| formula | space group | case | observed | method | remark | result |
|---|---|---|---|---|---|---|
| ordered Sn<sub>0.1</sub>Ge<sub>0.1</sub>Si<sub>0.8</sub>C | R3m | - | - | PBEsol | - | G<sub>VRH</sub> 163.2 GPa; Hill-averaged Young's modulus 387.4 GPa; C11 444.8 GPa; C12 107.8 GPa; C13 60.92 GPa |
| ordered CuIn<sub>0.5</sub>Al<sub>0.5</sub>O<sub>2</sub> | P-3m1 | - | - | PBE | - | G<sub>VRH</sub> 46.38 GPa; Hill-averaged Young's modulus 125.1 GPa; C11 183.9 GPa; C12 80.93 GPa; C13 96.67 GPa |
| CuZn2O3 | P3m1 | - | - | SevenNet-0 (machine-learned potential) | - | G<sub>VRH</sub> 28.40 GPa; Hill-averaged Young's modulus 79.33 GPa; C11 173.9 GPa; C12 119.3 GPa; C13 97.18 GPa; C33 179.7 GPa |
| ordered Ga<sub>0.5</sub>Al<sub>0.5</sub>P | P3m1 | at the lattice parameters of GaAlAs<sub>2</sub> | - | PET-MAD-S 1.6+D3(BJ) (machine-learned potential) | - | G<sub>VRH</sub> 45.12 GPa; Hill-averaged Young's modulus 105.0 GPa; C11 118.0 GPa; C12 26.52 GPa; C13 11.93 GPa; C33 131.8 GPa |
| CdZn<sub>2</sub>Te<sub>3</sub> | P3m1 | - | - | Stillinger-Weber (force field) | - | G<sub>VRH</sub> 20.58 GPa; Hill-averaged Young's modulus 54.26 GPa; C11 84.87 GPa; C12 37.83 GPa; C13 32.15 GPa; C33 75.57 GPa |
| Na2AgI3 | P-3m1 | - | - | MACE-MPA-0 (machine-learned potential) | - | G<sub>VRH</sub> 7.63 GPa; Hill-averaged Young's modulus 20.26 GPa; C11 29.75 GPa; C12 16.63 GPa; C13 13.96 GPa; C33 28.03 GPa |
| Ge2CO6 | C2 | - | - | MACE-MPA-0+D3(BJ) (machine-learned potential) | - | G<sub>VRH</sub> 40.64 GPa; Hill-averaged Young's modulus 104.5 GPa; Poisson's ratio (Voigt–Reuss–Hill average) 0.285; aggregate compressional wave velocity V<sub>P</sub> 5.752 km s⁻¹; transverse wave speed c<sub>T</sub> in a polycrystalline solid 3.153 km s⁻¹; Debye temperature from elastic constants 464.6 K |
| Rb<sub>2</sub>Y<sub>2</sub>S<sub>3</sub>O | Pm | - | - | MACE-MPA-0 (machine-learned potential) | - | G<sub>VRH</sub> 23.80 GPa; Hill-averaged Young's modulus 59.29 GPa; Poisson's ratio (Voigt–Reuss–Hill average) 0.245; aggregate compressional wave velocity V<sub>P</sub> 4.351 km s⁻¹; transverse wave speed c<sub>T</sub> in a polycrystalline solid 2.527 km s⁻¹; Debye temperature from elastic constants 283.0 K |
| Ba2YNbO6 | P4/mmm | - | Ba2YNbO6 (Fm-3m): Young's modulus = 217 GPa (nanoindentation) | SevenNet-l3i5 (machine-learned potential) | - | G<sub>VRH</sub> 71.67 GPa; Hill-averaged Young's modulus 181.3 GPa; C11 263.8 GPa; C12 74.28 GPa; C13 59.26 GPa; C33 244.8 GPa |
| SnPt<sub>2</sub>S<sub>6</sub> | P-3m1 | - | - | PBE+D3(BJ) | - | G<sub>VRH</sub> 32.87 GPa; Hill-averaged Young's modulus 80.78 GPa; C11 182.5 GPa; C12 53.90 GPa; C13 24.82 GPa |
| Ti<sub>2</sub>W<sub>5</sub> | Fmmm | - | - | PET-OMAD-S (machine-learned potential) | - | G<sub>VRH</sub> 76.14 GPa; Hill-averaged Young's modulus 205.3 GPa |
| ordered In<sub>0.5</sub>Ga<sub>0.5</sub>AlS<sub>3</sub> | Pm | - | - | MACE-MPA-0 (machine-learned potential) | - | G<sub>VRH</sub> 13.45 GPa; Hill-averaged Young's modulus 34.93 GPa; Poisson's ratio (Voigt–Reuss–Hill average) 0.299; aggregate compressional wave velocity V<sub>P</sub> 3.994 km s⁻¹; transverse wave speed c<sub>T</sub> in a polycrystalline solid 2.140 km s⁻¹; Debye temperature from elastic constants 245.4 K |
| PdNiSi | P63/mmc | - | - | PET-OMat-S (machine-learned potential) | - | G<sub>VRH</sub> 65.68 GPa; Hill-averaged Young's modulus 175.8 GPa; C11 308.4 GPa; C12 186.4 GPa; C13 123.6 GPa; C33 211.8 GPa |
| ReZn | Pm-3m | at the lattice parameters of MnZn | - | PBEsol | doubtful | G<sub>VRH</sub> 99.00 GPa; Hill-averaged Young's modulus 270.6 GPa; Poisson's ratio (Voigt–Reuss–Hill average) 0.367 |
| Ta<sub>2</sub>CS | R-3m | - | - | PET-OMAD-S (machine-learned potential) | - | G<sub>VRH</sub> 68.01 GPa; Hill-averaged Young's modulus 183.5 GPa; C11 305.1 GPa; C12 105.0 GPa; C13 184.7 GPa; C33 282.6 GPa |
| In7GaAsSb7 | Cm | - | - | PET-OMat-S (machine-learned potential) | - | G<sub>VRH</sub> 19.25 GPa; Hill-averaged Young's modulus 49.43 GPa |
| MnZnO<sub>2</sub> | Pmc2<sub>1</sub> | - | - | PET-OMat-S (machine-learned potential) | - | G<sub>VRH</sub> 33.60 GPa; Hill-averaged Young's modulus 91.74 GPa |
| W<sub>2</sub>PtNi | C2/m | - | - | MACE-MPA-0 (machine-learned potential) | - | G<sub>VRH</sub> 72.07 GPa; Hill-averaged Young's modulus 198.4 GPa; Poisson's ratio (Voigt–Reuss–Hill average) 0.376; aggregate compressional wave velocity V<sub>P</sub> 4.547 km s⁻¹; transverse wave speed c<sub>T</sub> in a polycrystalline solid 2.024 km s⁻¹; Debye temperature from elastic constants 277.8 K |
| Ge<sub>3</sub>S<sub>2</sub>Se | P-3m1 | - | - | PBEsol | - | G<sub>VRH</sub> 51.90 GPa; Hill-averaged Young's modulus 124.8 GPa; C11 135.1 GPa; C12 28.36 GPa; C13 46.45 GPa; C33 115.0 GPa |
| ordered InP<sub>0.25</sub>As<sub>0.75</sub> | Amm2 | - | - | r²SCAN | - | G<sub>VRH</sub> 30.15 GPa; Hill-averaged Young's modulus 77.52 GPa; Poisson's ratio (Voigt–Reuss–Hill average) 0.286; hardness (Vickers, empirical estimate) 4.553 GPa; aggregate compressional wave velocity V<sub>P</sub> 4.336 km s⁻¹ |
| TiPtSi | Pnma | at the lattice parameters of ZrPtSi | - | SevenNet-l3i5 (machine-learned potential) | - | G<sub>VRH</sub> 31.63 GPa; Hill-averaged Young's modulus 84.99 GPa |
| InGaAlSb3 | P3m1 | - | - | PET-OMat-S (machine-learned potential) | - | G<sub>VRH</sub> 22.55 GPa; Hill-averaged Young's modulus 57.42 GPa; C11 75.29 GPa; C12 27.10 GPa; C13 22.83 GPa; C33 83.67 GPa |
| LuNi<sub>2</sub>Ga<sub>2</sub>C | I4/mmm | - | - | SevenNet-0 (machine-learned potential) | - | G<sub>VRH</sub> 42.10 GPa; Hill-averaged Young's modulus 114.2 GPa; C11 171.4 GPa; C12 138.7 GPa; C13 90.22 GPa; C33 212.0 GPa |
| Co3Ni2Si10 | C2/m | - | - | MACE-MPA-0 (machine-learned potential) | - | G<sub>VRH</sub> 67.93 GPa; Hill-averaged Young's modulus 182.2 GPa |
| LaHg<sub>3</sub> | Pm-3m | - | - | PET-OMAD-S (machine-learned potential) | - | G<sub>VRH</sub> 14.36 GPa; Hill-averaged Young's modulus 39.18 GPa; C11 57.35 GPa; C12 43.34 GPa; C44 23.14 GPa; Poisson's ratio (Voigt–Reuss–Hill average) 0.364 |
| Ti | Fm-3m | - | Ti (P63/mmc): Poisson's ratio = 0.32 (polycrystal, 295 K); Ti (hcp, P63/mmc): Young's modulus = 110 GPa; Ti (hexagonal, P63/mmc): shear modulus = 44 GPa | MEAM (force field) | - | G<sub>VRH</sub> 46.59 GPa; Hill-averaged Young's modulus 122.3 GPa; C11 148.6 GPa; C12 88.74 GPa; C44 62.68 GPa; Poisson's ratio (Voigt–Reuss–Hill average) 0.312 |
| SnGe<sub>7</sub>Si<sub>4</sub> | Cm | - | - | MACE-MPA-0 (machine-learned potential) | - | G<sub>VRH</sub> 39.91 GPa; Hill-averaged Young's modulus 101.3 GPa |
| InY2AlN4 | P3m1 | - | - | PET-OMat-S (machine-learned potential) | - | G<sub>VRH</sub> 33.67 GPa; Hill-averaged Young's modulus 92.18 GPa; C11 166.5 GPa; C12 95.18 GPa; C13 91.99 GPa; C33 162.9 GPa |
| AgAuCo<sub>2</sub>In<sub>8</sub> | P422 | - | - | PET-OMat-S (machine-learned potential) | - | G<sub>VRH</sub> 15.45 GPa; Hill-averaged Young's modulus 42.93 GPa; C11 92.19 GPa; C12 67.17 GPa; C13 47.37 GPa; C33 80.96 GPa |
| ordered In<sub>0.25</sub>Sc<sub>0.75</sub>N | P4/mmm | - | - | PBE | - | G<sub>VRH</sub> 129.3 GPa; Hill-averaged Young's modulus 315.3 GPa; C11 384.1 GPa; C12 72.48 GPa; C13 114.0 GPa |
| GaIn<sub>2</sub>PAs<sub>2</sub> | P3m1 | - | - | PET-OMAD-S (machine-learned potential) | - | G<sub>VRH</sub> 29.10 GPa; Hill-averaged Young's modulus 75.06 GPa; C11 104.5 GPa; C12 39.87 GPa; C13 33.59 GPa; C33 112.7 GPa |
| Sr3SbCl3 | Pm-3m | - | - | PET-OMat-S+D3(BJ) (machine-learned potential) | - | G<sub>VRH</sub> 18.81 GPa; Hill-averaged Young's modulus 46.49 GPa; C11 76.28 GPa; C12 5.89 GPa; C44 12.02 GPa; Poisson's ratio (Voigt–Reuss–Hill average) 0.236 |